ZrO2 in the polar orthorhombic Pca2_1 structure with Y replacing 12.5% and Ce replacing 6.25% of the cations, charge-balanced by vacancies on 3.12% of the O sites, stress-free, one quasi-random Zr26Y4Ce2O62 cell by r²SCAN (remark: the polar phase is strongly distorted) => a lattice parameter 5.281 Å, lattice constant b 5.158 Å, c-axis lattice parameter 5.156 Å
layered hexagonal (held flat) Al0.75Sc0.25N with P on 8.33% of the anion sites, stress-free, one quasi-random Al36Sc12P4N44 cell by GGA-PBEsol (remark: not checked against measurements) => a lattice parameter 3.450 Å, c-axis lattice parameter 4.385 Å
polar orthorhombic (Pca21) Hf0.5Zr0.5O2 with Mg on 6.25% of the cation sites and compensating vacancies on 3.12% of the O sites, (001) film at -2% biaxial strain, one quasi-random Hf15Zr15Mg2O62 cell by r²SCAN (remark: not checked against measurements) => a lattice parameter 5.132 Å, lattice constant b 4.955 Å, c-axis lattice parameter 5.154 Å
w-AlN:Nd with Nd at 4.17% of cation sites, stress-free, one quasi-random Al46Nd2N48 cell by r²SCAN+rVV10 (remark: not checked against measurements) => a lattice parameter 3.137 Å, c-axis lattice parameter 5.022 Å
perovskite SrTiO3 with 1 Ca for Ti and 1 O vacancy in 4 formula units, lowest arrangement found, stress-free, space group Cm, pseudocubic axes a ≤ b ≤ c by GGA-PBEsol (remark: not checked against measurements; the perovskite cell is partly reconstructed) => unit cell parameter a 3.886 Å, lattice parameter b 3.900 Å, c-axis lattice constant 4.178 Å, cell volume per formula unit 63.29 Å3, average cation–anion–cation bond angle between linked octahedra 160.0 deg, maximum deviation of the cell angles from 90° 1.8 deg
wurtzite GaN with 25% Be and 25% Hf on the cation sublattice, stress-free, one quasi-random Ga24Be12Hf12N48 cell by HSE (remark: not checked against measurements) => a lattice parameter 3.236 Å, c-axis lattice parameter 4.984 Å
Si-doped polar orthorhombic (Pca2_1) HfO2 with Si on 3.12% of the cation sites and uncompensated vacancies on 1.56% of the O sites, stress-free, one quasi-random Hf31SiO63 cell by HSE (remark: not checked against measurements) => a lattice parameter 5.249 Å, lattice constant b 5.015 Å, c-axis lattice parameter 5.035 Å
La-substituted polar orthorhombic Hf0.5Zr0.5O2 with La on 6.25% of cation sites and 1.56% of the O sites vacant to compensate it, (001) film at +2% biaxial strain, one quasi-random Hf15Zr15La2O63 cell by GGA-PBEsol (remark: not checked against measurements) => a lattice parameter 5.377 Å, lattice constant b 5.161 Å, c-axis lattice parameter 5.041 Å
Hf0.5Zr0.5O2 in the polar orthorhombic Pca2_1 structure with Y replacing 6.25% and Sc replacing 6.25% of the cations, charge-balanced by vacancies on 3.12% of the O sites, stress-free, one quasi-random Hf14Zr14Y2Sc2O62 cell by r²SCAN (remark: not checked against measurements; the polar phase is strongly distorted) => a lattice parameter 5.231 Å, lattice constant b 5.085 Å, c-axis lattice parameter 5.112 Å
titanium-doped ZrO2 in the polar Pca2_1 phase, Ti on 6.25% of cation sites, stress-free, one quasi-random Zr30Ti2O64 cell by GGA-PBEsol (remark: not checked against measurements) => a lattice parameter 5.249 Å, lattice constant b 5.030 Å, c-axis lattice parameter 5.056 Å
anti-post-perovskite V3PN by RPBE => unit-cell parameter a 3.1264 Å, lattice parameter b 9.8152 Å, c-axis lattice parameter 7.4055 Å
SrAu2In2 (Pnma), axes b < a < c by r²SCAN => unit-cell parameter a 8.617 Å, lattice parameter b 4.645 Å, c-axis lattice parameter 12.390 Å [lab value: a = 8.532, b = 4.6, c = 12.282 Å (273 K, diffraction, on the paper's own axes)]